| formula | symmetry | case | method | remark | result | experiment |
|---|---|---|---|---|---|---|
| ordered ZnS₀.₅Se₀.₅ | P3m1, trigonal | +0.8% biaxial strain in the (0001) plane | PET-OMat-S (machine-learned potential) | - | energy relative to the unstrained structure 1.157 meV/atom; average in-plane normal stress (+ tensile, − compressive) 1.028 GPa | - |
| LiIrIn₂ | Fm3̄m, cubic | - | GGA-PBEsol | - | bulk modulus K 119 GPa | - |
| Gd₃InN | Pm3̄m, cubic | - | PET-OMat-S (machine-learned potential) | - | atomic volume 23.4 A^3/atom | volume 23.00 Å³/atom (diffraction) |
| Hf3SiNb2N6 | P-3m1 | +1.5% uniaxial strain along [11-20] | TPSS | - | density of states within about 0.4 eV of the Fermi energy 0.339 states/eV per atom | - |
| Ga₂AlPAs₂ | P3m1, trigonal | -1% biaxial strain in the (0001) plane | GGA-PBE | doubtful | εs 13.5 | - |
| Pd₄Al₃Ge | R3, rhombohedral | - | PET-MAD-S 1.6 (machine-learned potential) | - | atomic volume 14.6 A^3/atom | - |
| NbMoCN | R3m, rhombohedral | -1% biaxial strain in the (0001) plane | DFT-LDA | - | calculated bandgap energy 0.00 eV | - |
| ordered Sn₀.₅Si₀.₂₅Ge₀.₂₅Se₂ | - | free-standing 2D crystal, +4.8% biaxial strain in its plane | GGA-PBE | doubtful: the gap is so narrow that the bands may be inverted | average electron effective mass 0.43 mₑ | - |
| RbLuSeTe | Pmm2, orthorhombic | - | PW91 | doubtful | directionally averaged hole effective mass (harmonic mean) 0.904 mₑ | - |
| cubic PbHfO₃ | - | at 5 GPa | rVV10 | - | atomic volume 14.0 A^3/atom | PbHfO3 (Pbam) at ambient pressure: volume 14.10 Å³/atom (100 K, diffraction) |
| ilmenite-type MgTiO₃ | - | at 10 GPa | rigid-ion Morse (force field) | - | atomic volume 10.0 A^3/atom | MgTiO3 (R-3) at ambient pressure: volume 10.25 Å³/atom (diffraction) |
| ordered In₀.₅Ga₀.₅AlO₃ | Cm, monoclinic | - | r²SCAN | - | formation enthalpy -2.58 eV atom⁻¹ | - |